First-principles data

Crystal & Symmetry & Theory & Remark & Result & measured \\
\hline
Li$_{3}$AuS$_{2}$ & No. 72 & HSE06 & - & heat of formation -1.14 eV/atom & - \\
Pd$_{6}$HgTe$_{2}$ & No. 107 & r²SCAN, from the optical spectrum & - & free-carrier plasma frequency ω$_{p}$ 3.11 eV & - \\
Rb$_{2}$LiGaF$_{6}$ & No. 225 & r2SCAN & - & net spin moment 0.00 Bohr magnetons per atom & - \\
SnBrF & No. 39 & HSE06 with spin-orbit coupling & - & bandgap calculated using HSE06 with SOC 3.44 eV; spin splitting at the top of the valence band with the HSE06 hybrid functional 82 meV; spin splitting at the bottom of the conduction band with the HSE06 hybrid functional 4 meV; Rashba parameter at the conduction band minimum (HSE06) 0.18 eV Å; uniaxial spin fraction at the CB edge (HSE06) 95 %; HSE06 overall share of conduction-band-edge spins along a single axis 95 % & - \\
Nd2Ti2O5S2 & I4/mmm & HSE06 & 4f levels left out & calculated lowest direct bandgap 2.03 eV & - \\
ZrGeTe$_{4}$ & No. 36 & r²SCAN+rVV10 & - & electron density-of-states effective mass 0.67 m_0; lightest principal electron mass 0.33 m_0; electron effective mass in the heaviest direction 0.50 m_0; energy of the next band above the CBM at the same k-point, relative to the CBM 0.00 eV; m*$_{DOS}$,h 0.52 m_0; m$_{h}$* along the lightest direction 0.31 m_0 & - \\
NiBi$_{6}$I & No. 12 & r²SCAN+rVV10, from the Fermi surface & - & directionally averaged Drude plasma energy 2.23 eV & - \\
Ba$_{3}$Al$_{4}$Si & No. 186 & LDA & - & R(58.4 nm) from TDDFT 2.8 %; R(30.4 nm) from TDDFT 0.32 %; TD-DFT optical penetration depth δ$_{p}$ at λ = 58.4 nm 15.8 nm; TD-DFT optical penetration depth δ$_{p}$ at λ = 30.4 nm 84.6 nm & - \\
ThAlGeSi & No. 63 & PBEsol, fully quasi-harmonic & - & average linear CTE at 300 K from full quasi-harmonic PBEsol calculations 16.5 10⁻⁶/K & - \\
Hg$_{2}$AsCl & No. 51 & r²SCAN+D4 & - & density ρ 7.24 g cm⁻³; decomposition energy ΔE$_{d}$ (compound minus competing phases) 28 meV/atom & - \\
As2O & Pmmn & r2SCAN & - & heat of formation -0.42 eV/atom & - \\
Ba$_{2}$AcAu$_{3}$Si$_{3}$ & No. 156 & r²SCAN+rVV10 & - & density ρ 8.28 g cm⁻³; decomposition energy ΔE$_{d}$ (compound minus competing phases) 24 meV/atom; E$_{coh}$ per atom 4.54 eV/atom; DOS at the Fermi level 0.43 per eV per atom & - \\
CsMg$_{2}$Bi$_{2}$ & No. 139 & r2SCAN & - & average volume per atom 34.8 Å3/atom & - \\
TlPbI3 & Cmcm & r²SCAN+rVV10 & - & calculated band gap 2.44 eV & band gap 2.25 eV (single crystal) \\
double perovskite MoCoBa$_2$O$_6$ & - & a learned potential, at 300 K with vibrations, on a structure that the potential relaxed and DFT didn't & - & mean atomic volume at T = 300 K from a machine-learned force field with lattice vibrations 13.18 Å3/atom & volume 13.22 Å³/atom (diffraction) \\
ErSc$_{3}$O$_{6}$ & No. 73 & r2SCAN & - & clamped-ion dielectric permittivity ε(∞) 4.13; lowest zone-center optical phonon frequency 107 cm⁻¹; max. Gamma-point phonon frequency (incl. LO/TO splitting) 700 cm⁻¹; average polar-mode frequency ⟨ω⟩ 317 cm⁻¹ & - \\
CaTiF$_{6}$ & No. 225 & r2SCAN & - & clamped-ion dielectric permittivity ε(∞) 2.05; lowest zone-center optical phonon frequency -15 cm⁻¹; max. Gamma-point phonon frequency (incl. LO/TO splitting) 703 cm⁻¹ & - \\
SrCd(TeO$_{3}$)$_{2}$ & No. 1 & DD-r²SCANH with spin-orbit coupling & - & energy by which the lowest direct gap exceeds the band gap with the DD-r2SCANH functional 0.14 eV & - \\
AgCrGeS$_{4}$ & No. 12 & r2SCAN & - & calculated band gap 1.55 eV & - \\
BaOs$_{2}$P$_{2}$ & No. 139 & PBEsol & - & λ$_{ep}$⟨(ħω)²⟩ 144 meV²; logarithmic average phonon frequency ω$_{log}$ 14.1 meV & - \\
K$_{2}$CuP & No. 63 & PBEsol, at 300 K with vibrations & - & atomic volume at 300 K with phonon contributions (PBEsol) 26.06 Å3/atom & - \\
LiCu$_{5}$I$_{6}$ & No. 156 & r²SCAN+D4 & - & electron effective mass 0.26 m_0 & - \\
Sn4P3 & R-3m & linear response in PBEsol & - & λ 0.39 & - \\
RhTe$_{3}$ & No. 12 & LDA & - & E$_{exf}$ per unit area 24.1 meV Å⁻² & - \\